Formula, Symmetry, System, experiment, Method, Remark, Result
tetragonal CuNi2Ru, "P4/mmm, no. 123", -, -, LDA, -, elastic Debye temperature 499.5 K
orthorhombic copper stannate (CuSnO3), "Pmma, no. 51", -, -, r2SCAN+rVV10, -, magnetic moment 0.20 μB per atom
monoclinic Ag2Ba2Se5Th, "C2/m, no. 12", "(100) facet, 12.7 Å film", -, PBEsol, -, computed band gap 1.19 eV
tetragonal AlLa2Pd3Zn4, "P-4m2, no. 115", "neutral vacant Zn site (VZn) (site 2 of 3), 30-atom cell", -, PBEsol, -, density of states within about 0.4 eV of the Fermi level 0.543 states/eV per atom
monoclinic Hf3N8TiZr4, "Cm, no. 8", -, -, PBEsol+DMFT, -, largest lasting moment of a d shell in the paramagnet 0.083 μB; largest instantaneous moment of a d shell 1.389 μB
kagome-staircase nickel orthovanadate, -, "Sb atom occupying a Ni lattice site (Sb_Ni) (site 1 of 2), 1 in 6", "undoped Ni3V2O8 (Kagome staircase, commensurate antiferromagnetic state, Cmce): band gap 2.35 eV (single crystal, 1.6 K, optical absorption)", HSE06, doubtful, computed widest gap near the Fermi level 0.887 eV; computed gap between filled and empty levels 0.000 eV; net spin moment of the cell 7 μB; largest spin moment on one atom 1.701 μB
tetragonal PdRuTi4, "P4/mmm, no. 123", "(110) facet, 4.3 Å film", -, PBEsol, -, surface energy 2.21 J/m²
monoclinic Hf2Se5SnTe, "Cm, no. 8", -, -, r2SCAN+D3(BJ), -, formation energy -1.08 eV per atom